MACE-MPA-0 (machine-learned potential) run on Ti3CN2 (#63) finished: bulk modulus B = 286 GPa
PET-OMAD-S (machine-learned potential) run on K4Pt2TeSe3 (#8) finished: bulk modulus B = 28 GPa
GGA-PBEsol run on YS2 (C2/m) finished: bulk modulus B = 77 GPa
PET-OMAD-S (machine-learned potential) run on Ag3Cu7 (#166) finished: bulk modulus B = 139 GPa
PET-MAD-S 1.6 (machine-learned potential) run on Ru5Ir4 (I4/mmm) finished: bulk modulus B = 265 GPa
GGA-PBEsol run on BaZnTiSe4 (#125) finished: bulk modulus B = 30 GPa
HSE run on Zr3SiO (#63) finished: bulk modulus B = 167 GPa
SevenNet-0 (machine-learned potential) run on VCo4Ni (#12) finished: bulk modulus B = 163 GPa
r2SCAN+D3(BJ) run on Sb2Te2Se (#8) finished: bulk modulus B = 30 GPa; vs measured: Sb2Te2Se (R-3m): bulk modulus 44 GPa (powder, high-pressure X-ray diffraction)
PET-OMAD-S (machine-learned potential) run on irarsite (IrAsS) (#198) finished: bulk modulus B = 167 GPa
PET-MAD-S 1.6 (machine-learned potential) run on rocksalt SnSe (#225) finished: bulk modulus B = 50 GPa; vs measured: SnSe (GeS-type orthorhombic (Phase I), Pnma): bulk modulus 39.8 GPa (powder, 300 K, EOS fit to synchrotron XRD P-V data)
GGA-PBEsol run on GaAl2P2As (#119) finished: bulk modulus B = 81 GPa
EAM (force field) run on Co2Cu2Ag3Al (P4mm) (remark: doubtful: it relaxed to a cell whose proportions differ from the given one's by over 8%) finished: bulk modulus B = 128 GPa
SevenNet-0 (machine-learned potential) run on HfZn3Al3 (#166) finished: bulk modulus B = 79 GPa
GGA-PBEsol run on Hf2GaN (#166) finished: bulk modulus B = 167 GPa
GGA-PBEsol run on chalcopyrite CuInS2 (I-42d) finished: bulk modulus B = 76 GPa; vs measured: bulk modulus 71.1 GPa (chalcopyrite)
MACE-MPA-0 (machine-learned potential) run on Cd3HgMg2O6 (P1) finished: bulk modulus B = 96 GPa
PET-OMat-S (machine-learned potential) run on MnRh5Cu2 (#139) finished: bulk modulus B = 172 GPa
MACE-MPA-0 (machine-learned potential) run on TaMoRuCoRh4 (#38) finished: bulk modulus B = 288 GPa
Stillinger-Weber (force field) run on Cd2HgZn3Te6 (P31m) finished: bulk modulus B = 48 GPa
HSE run on NaCu3ZrSe2S2 (#35) (remark: doubtful: the cell is unstable against strain in DFT) finished: bulk modulus B = 40 GPa
EAM (force field) run on Pd4Au4Ag (#139) finished: bulk modulus B = 170 GPa
GGA-PBEsol run on CaZrP (P4/nmm) finished: bulk modulus B = 77 GPa
MACE-MPA-0 (machine-learned potential) run on BaCaAs2 (P-6m2) finished: bulk modulus B = 35 GPa